Computed values

Formula	Symmetry	System	Theory	Result	measured
β-PbO	#57	-	HSE06	theoretical energy band gap 3.0 eV	band gap 2.7 eV (orthorhombic, indirect)
ordered GaSb0.1P0.9	#8	-	r2SCAN+rVV10	heat of formation -0.4 eV atom⁻¹	-
NaLuSiO4(001) slab	#62	-	r2SCAN	ionization potential (IP) 5.8 eV	-
NaTa4Ni20Cu4Te4	#139	-	r2SCAN+rVV10	shear elastic modulus 29 GPa; Young's modulus 78 GPa	-
LiBa2InTe3 (lithium barium indium telluride)	#64	-	r2SCAN	theoretical density 4.97 g/cc; energy relative to competing phases 108 meV per atom; crystal binding energy relative to isolated atoms 3.55 eV atom⁻¹	-
MgWSiO6	#149	-	r2SCAN	bulk modulus K 261 GPa	-
skutterudite Sn3Ir2Te3	R-3	-	r2SCAN+rVV10	theoretical density 9.08 g/cc; energy relative to competing phases -74 meV per atom; crystal binding energy relative to isolated atoms 4.59 eV atom⁻¹	-
Ag11V4O16	P-1	neutral O vacancy	r2SCAN	change in total supercell magnetisation on introducing a vacancy 0.00 μB	-
Hf27Te8Se10	#107	no spin	r2SCAN+rVV10	heat of formation -0.9 eV atom⁻¹	-
Bi2Sn5O13	P-1	-	r2SCAN+rVV10	theoretical energy band gap 2.7 eV	-
Tl2WO6 (thallium tungsten oxide)	#41	-	r2SCAN	magnetization M 0.0 μB/atom	-
Li3Hf2ZrIr3Si3	P3m1	-	TASK	theoretical Eg^dir − Eg (TASK) 0.26 eV	-
intermetallic Ta2FeCo3Al2	#224	-	r2SCAN	mean atomic volume 13 A^3/atom	-
CdBeTe2 (cadmium beryllium telluride)	#122	-	r2SCAN+rVV10	heat of formation -0.5 eV atom⁻¹	-
Ta15Se28 (tantalum selenide)	#150	-	r2SCAN+rVV10	shear elastic modulus 19 GPa; Young's modulus 52 GPa	-
Cs2CdSe2	Ibam	neutral Cd vacancy	r2SCAN+rVV10	change in total supercell magnetisation on introducing a vacancy 0.00 μB	-
LiNb7O12 (lithium niobium oxide)	#14	(010) face	RPBE	ΔE_ads of undissociated N2 at the RPBE level -0.11 eV	-
Zr2TeO6	#14	V_O⁰ center, O-rich	r2SCAN	E_form 2.8 eV	-
Na3TaF8 (sodium tantalum fluoride)	#15	-	r2SCAN	magnetization M 0.0 μB/atom	-
Cs2Sn2S3 (cesium tin sulfide)	#15	-	r2SCAN+rVV10	bulk modulus K 14 GPa	-
NaHg2InS4 (sodium mercury indium sulfide)	#82	-	r2SCAN+rVV10	theoretical density 5.35 g/cc; crystal binding energy relative to isolated atoms 2.80 eV atom⁻¹	-
SnS2 (tin sulfide)	#227	-	DD-RSH-CAM with spin-orbit coupling	theoretical minimum direct energy gap less the fundamental gap with the dielectric-dependent range-separated hybrid DD-RSH-CAM 0.14 eV	-
ZnO (zinc oxide)	#136	-	r2SCAN	mean atomic volume 12 A^3/atom	ZnO (P63mc): volume 11.90 Å³/atom (293 K, diffraction)
KCaReO5 (potassium calcium rhenium oxide)	#63	-	r2SCAN	magnetization M 0.0 μB/atom	-